DFT results

At the PBEsol level, an ultrathin sheet of tungsten telluride (WTe$_{2}$) (ε$_{biax}$ = +2% in plane) (remark: without LO-TO splitting) shows a highest zone-center phonon of 244 cm-1.
At the SCAN level, B2 nickel monoaluminide (space group Pm-3m) shows a volume of 11.5 Å³/atom. In the lab, NiAl (Pm-3m) shows a volume of 11.96 Å³/atom (diffraction).
According to HSE06, strontium titanium oxide (SrTiO$_{3}$) (space group P4mm) has a computed band gap of 3.36 eV. In experiments on SrTiO3 (Pm-3m), the band gap is 3.2 eV (298 K).
According to MACE-MPA-0 (machine-learned potential), AlCu (space group P4/mmm) ((001)-plane biaxial strain: +2.25%, cell clamped out of plane) (remark: without LO-TO splitting) has a highest zone-center phonon of 207 cm-1.
According to WC, a two-dimensional (2D) nanosheet of BiGeSbTe4 (in-plane strain: -0.5%, biaxial) has a computed smallest direct gap of 0.621 eV.
At the PBE+D3(BJ) level, NbPtSe$_{4}$ (space group P2/m) (under 1 GPa) shows a lattice constant a of 5.565 Å, a lattice constant b of 3.613 Å, a lattice constant c of 6.234 Å, a density of 8.002 g/cm³, a mean distance to the nearest neighbour of 2.550 Å and a mean distance from the Nb site to its 6 nearest neighbours of 2.593 Å.
At the MACE-MPA-0+D3(BJ) (machine-learned potential) level, In3GaAlAs5 (space group R3m) shows an elastic constant C44 of 19.85 GPa, a Poisson's ratio (Hill average) of 0.334, a Vickers hardness (empirical estimate) of 3.474 GPa, a longitudinal speed of sound in a polycrystal of 4.224 km/s, a transverse speed of sound in a polycrystal of 2.111 km/s and an elastic Debye temperature of 237.3 K.
At the PBEsol level, Hf$_{5}$NbC$_{2}$N$_{4}$ (space group P-3m1) shows a volume of 11.4 Å³/atom.
According to PBE, LuTaO4 (space group P-4m2) (at 6 GPa) has a lattice constant a of 3.536 Å, a lattice constant c of 5.240 Å, a density of 10.64 g/cm³, a mean distance to the nearest neighbour of 2.073 Å, a shortest distance from Lu to its first shell of neighbours of 2.129 Å and a longest distance from Lu to its first shell of neighbours of 2.129 Å. Experiment gives LuTaO4 (phase not stated) at ambient pressure a density of 9.75 g/cm³.
At the PBEsol level, TaTi$_{3}$Si$_{3}$Ge (space group Pm) shows a density of 6.692 g/cm³, a mean distance to the nearest neighbour of 2.495 Å, a lattice constant a of 5.002 Å, a lattice constant b of 3.674 Å, a lattice constant c of 6.500 Å and a β of the conventional cell of 90.21 °.
At the WC level, Mn2Ir3Cu3 (space group P-4m2) (at 15 GPa) shows a magnetic moment of 0.76 μB/atom.
At the PBE level, Si$_{2}$CGe (space group Pmm2) shows a volume of 15.8 Å³/atom.